Sc2AlN3 (#71)
functional: r²SCAN
calculated smallest direct gap: 2.045 eV

GaBP2 (R3m), +1% uniaxial strain along [0001], other dimensions held
functional: GGA-PBEsol
remark: without LO-TO splitting
top zone-centre optical mode: 709 cm^-1

BeLa2Sb2Te (#187)
functional: PET-OMat-S (machine-learned potential)
heat of formation: -0.62 eV/atom

anatase TiO2 (I41/amd), -1.6% biaxial strain in the (100) plane
functional: GFN1-xTB (tight binding)
volume: 10.0 A^3/atom
experimental value: unstrained TiO2 (I41/amd): volume = 11.36 Å³/atom (diffraction)

NbMo2ReS8 (P3m1)
functional: GGA-PBE
density of electronic states g(E) within roughly 0.4 eV on either side of the Fermi level: 0.379 states/eV per atom
spin polarization near the Fermi level: 4.99 %
maximum local spin moment: 0.186 μ_B

RbAlPBr (#9), +0.5% (100) biaxial strain
functional: GGA-PBEsol
electron band mass: 0.29 m0

LiCrS2 (P-3m1), on the lattice of LiTiS2
functional: GGA-PBEsol
maximum local spin moment: 2.825 μ_B
experimental value: unstrained LiCrS2 (P-3m1): ordered moment = 2.26 μB (powder, for Cr, neutron diffraction)

copper antimony disulphide (#15)
functional: PET-OMAD-S (machine-learned potential)
volume: 19.9 A^3/atom
experimental value: CuSbS2 (Pnma): volume = 20.69 Å³/atom (diffraction)

HfTi2GeO8 (#47)
functional: GGA-PBE
calculated bandgap: 1.34 eV

Nb2WMoS8 (Pmm2)
functional: r2SCAN+D3(BJ)
longest W–neighbour distance in the first coordination sphere: 2.420 Å

MgCdHgSe3 (#156), -1.6% (11-20) biaxial strain
functional: r²SCAN
volume: 27.8 A^3/atom

TiMo2NbO8 (#35)
functional: LAK
remark: doubtful: it includes the strain energy of another functional's geometry
heat of formation: -2.61 eV/atom

TiMo3S8 (#44)
functional: PBE+D3(BJ)
heat of formation: -1.04 eV/atom

BaPbSn2O6 (#38), ε_biax = +1% in the (001) plane, all other strains zero
functional: r²SCAN
E_strain: 3.171 meV atom⁻¹
mean biaxial stress (tension positive): 3.554 GPa

MoTiC2 (#187)
functional: GGA-PBE
density of electronic states g(E) within roughly 0.2 eV on either side of the Fermi level: 0.410 states/eV per atom
average electron speed at the Fermi level: 5.602 10⁵ m/s

tungsten(VI) sulfide (#74)
functional: GGA-PBEsol
volume: 18.8 A^3/atom

vanadium(III) nitride (#186), at 8 gigapascals
functional: GGA-PBE
remark: without LO-TO splitting
top zone-centre optical mode: 667 cm^-1

Cd3STe2 (I-4m2)
functional: GGA-PBE
volume: 32.3 A^3/atom

T2-V5B2Si, +2% uniaxial strain parallel to [110]
functional: MACE-MPA-0 (machine-learned potential)
volume: 11.5 A^3/atom
experimental value: unstrained V5B2Si (I4/mcm): volume = 11.38 Å³/atom (diffraction)

Y2InGaSe6 (P-6m2), at 6 GPa
functional: LDA
volume: 24.3 A^3/atom

carbon (#166), +1% (0001) biaxial strain
functional: LDA
remark: without LO-TO splitting
top zone-centre optical mode: 1551 cm^-1
experimental value: unstrained C (diamond, Fd-3m): highest zone-centre phonon = 1331 cm⁻¹ (Raman)

Cd2SSe (#115), +4.5% (001) biaxial strain
functional: GGA-PBEsol
E_strain: 13.35 meV atom⁻¹
mean biaxial stress (tension positive): 1.796 GPa

ZnVFeO4 (#63)
functional: PBE+U
magnetic moment: 0.71 μ_B/atom

gadolinium scandium oxide (#156)
functional: SevenNet-0 (machine-learned potential)
remark: without LO-TO splitting
top zone-centre optical mode: 560 cm^-1
experimental value: GdScO3 (Pnma): highest zone-centre phonon = 669 cm⁻¹ (single crystal, polarized Raman scattering at room temperature)